Computed values

Crystal	Space group	Case	Method	Remark	Result	lab value
Ni<sub>3</sub>Ta	P6<sub>3</sub>/mmc	-	SG4	-	V/N 12 A^3/atom	Ni3Ta (Pmmn): volume 12.34 Å³/atom (diffraction)
Co<sub>2</sub>Fe<sub>2</sub>Mn<sub>3</sub>	Fmmm	-	PET-OMat-S (machine-learned potential)	-	lowest optical-branch frequency at the BZ center (negative for an imaginary mode) 37.44 1/cm	-
C<sub>24</sub>H<sub>16</sub>F<sub>4</sub>I<sub>2</sub>N<sub>2</sub>	P-1	uniaxial strain ε = +2.4% along [010]	HSE06+D3(BJ)	-	calculated energy gap 4.2 eV	-
OSe<sub>3</sub>Te	P1	uniaxial strain ε = +3% along [010]	PET-OMAD-S (machine-learned potential)	-	V/N 25 A^3/atom	-
H<sub>6</sub>MoNi	R-3m	-	SOGGA	-	DOS within ~0.2 eV of E<sub>F</sub> 0.320 states/eV per atom	-
Ti3Rh6Fe2Co	C2/m	-	PET-OMat-S (machine-learned potential)	-	V/N 14 A^3/atom	-
C<sub>4</sub>H<sub>8</sub>N<sub>3</sub>O<sub>4</sub>As	P1	1 GPa	HSE06+BSE	-	binding energy E<sub>b</sub> of the lowest-energy direct exciton 1.456 eV; energy of the first bright exciton 3.229 eV; n<sub>BSE</sub>(589 nm) 1.888	-
Al<sub>3</sub>Hf<sub>3</sub>PdRh<sub>2</sub>	P-62m	-1% isotropic strain within the (0001) plane	DFT-PBEsol	-	V/N 17 A^3/atom	-
C<sub>14</sub>H<sub>8</sub>S<sub>6</sub>	P2<sub>1</sub>/c	3 GPa	rVV10	without LO-TO splitting	top zone-centre optical mode 3228 1/cm	-
K2LiAgBr2Cl2	Pmm2	-	DFT-PBEsol	-	hole conductivity effective mass (directional harmonic mean) 1.082 m_e; median optical transition energy E<sub>med</sub> 8.358 eV	-
Ni<sub>5</sub>Ti	P6<sub>3</sub>/mmc	-	PET-OMat-S (machine-learned potential)	without LO-TO splitting	top zone-centre optical mode 438 1/cm	-
full-Heusler Ir<sub>2</sub>MnSi	-	-	DFT-PBEsol	-	calculated energy gap 0.0 eV	-
In<sub>2</sub>SeSn	Amm2	-	DFT-PBEsol	doubtful	DOS within ~0.4 eV of E<sub>F</sub> 0.269 states/eV per atom	-
6R-Se<sub>2</sub>Ta	R3m	+1% axial strain along [11-20] at fixed cross-section	r2SCAN+D3(BJ)	-	DOS within ~0.2 eV of E<sub>F</sub> 0.607 states/eV per atom; E(ε) − E(0) 1.109 meV per atom; uniaxial tensile stress (negative in compression) 1.578 GPa	-
Mg<sub>2</sub>Pd<sub>9</sub>Sc	R-3m	-	MACE-MPA-0 (machine-learned potential)	-	V/N 18 A^3/atom	-
O<sub>2</sub>Si	P-3m1	-	optB88-vdW	-	Voigt–Reuss–Hill shear modulus 56.82 GPa; aggregate Young's modulus Y (VRH) 144.2 GPa; C11 506.4 GPa; C12 117.2 GPa; C13 17.45 GPa	O2Si (amorphous, fused quartz): shear modulus 31 GPa (293 K), Young's modulus 72.4 GPa
Cl<sub>6</sub>KV	F-43m	-	rSCAN	-	calculated minimum vertical band gap 1.045 eV	-
ordered SnW<sub>0.5</sub>Mo<sub>0.5</sub>Se<sub>4</sub>	P3m1	+2.25% shear deformation between [0001] and [1-100]	DFT-HSE06	-	calculated energy gap 0.0 eV	-
Ga<sub>2</sub>Te<sub>5</sub>	Cmc2<sub>1</sub>	-	HSE06+D3	-	calculated minimum vertical band gap 1.462 eV	Ga2Te5 (I4/m): smallest direct gap 1.36 eV (film, optical absorption corrected for scattering)
MoN<sub>2</sub>Ta<sub>3</sub>	P-3m1	12% unlike-species pairs, P-3m1 ordering	GAM	-	calculated energy gap 0.0 eV	-
Sr2Pt6Si	C2/m	-	DFT-HSE06	-	DOS within ~0.2 eV of E<sub>F</sub> 0.242 states/eV per atom	-
IrP<sub>2</sub>PdZr<sub>4</sub>	Pm	-	DFT-r2SCAN	-	ΔH<sub>f</sub> -1.1 eV per atom	-
ordered PbHf<sub>0.5</sub>Ti<sub>0.5</sub>O<sub>3</sub>	P4/mmm	-	DFT-r2SCAN	-	hole conductivity effective mass (directional harmonic mean) 0.467 m_e	-
AgClH<sub>2</sub>O	Pmma	-	DFT (LDA)	-	electron band mass 0.36 m_e	-